| formula | symmetry | theory | bulk modulus B [GPa] | measured |
|---|---|---|---|---|
| NaLaSn | P63/mmc | r²SCAN | 41 | - |
| RhFe₂ | No. 63 | r²SCAN | 201 | - |
| TiTaC2 | P4/mmm | r²SCAN | 305 | - |
| AgLa₂Si₃ | No. 69 | r²SCAN | 89 | - |
| Pd₄Ca₂As₃ | No. 189 | r²SCAN | 97 | - |
| Ta₃Hf₃N | No. 227 | r²SCAN | 173 | - |
| AgHf | No. 129 | r²SCAN | 127 | - |
| TiGa₄O₈ | No. 12 | r²SCAN | 172 | - |
| Sn₄Ag₄Pr₃ | No. 71 | r²SCAN | 76 | - |
| LiSbBr₄ | No. 10 | r²SCAN+rVV10 | 17 | - |
| Hf₃Sb | No. 82 | r²SCAN | 122 | - |
| SnLa₃Si | No. 140 | r²SCAN+rVV10 | 53 | - |
| Al₃₅CuAs₃₆ | No. 164 | PBEsol | 90 | - |
| ZrCa₂Si₄O₁₂ | No. 11 | r²SCAN | 93 | - |
| Suzuki-type MgLi₆Cl₈ | No. 225 | r²SCAN+rVV10 | 33 | - |
| Zn₉Ni₃Tm | No. 12 | r²SCAN | 119 | - |
| ruthenium monoarsenide (RuAs) | No. 62 | r²SCAN | 188 | - |
| V₂TiC₃ | No. 71 | r²SCAN | 302 | - |
| CuInGeSe4 | I-4 | r²SCAN+rVV10 | 40 | - |
| VUCsO₆ | No. 14 | r²SCAN | 40 | - |
| IrRu₄₈W₁₅ | No. 42 | r²SCAN | 335 | - |
| Au₁₆CrY₁₅ | No. 225 | r²SCAN | 93 | - |
| Ni₄Li₃SbO₈ | No. 12 | r²SCAN+U | 141 | - |
| Nb₁₆Ba₃O₂₃ | No. 65 | r²SCAN | 195 | - |
| InNi₆Si | No. 123 | LDA | 222 | - |
| InFe₇N₂ | No. 225 | r²SCAN | 194 | - |
| lithium zirconium oxide (Li₂ZrO₃) | No. 12 | r²SCAN | 98 | - |
| Pb₂CuB₂O₆ | No. 14 | r²SCAN | 60 | - |
| Sc₄Y₂O₉ | No. 165 | r²SCAN | 172 | - |
| Pt₃CeB | No. 99 | r²SCAN | 177 | bulk modulus = 155 GPa (synchrotron powder XRD in a diamond anvil cell with He) |
| Sc₅SiTe₄ | No. 166 | PBEsol | 72 | - |
| InGaSb2 | I-42d | r²SCAN | 48 | - |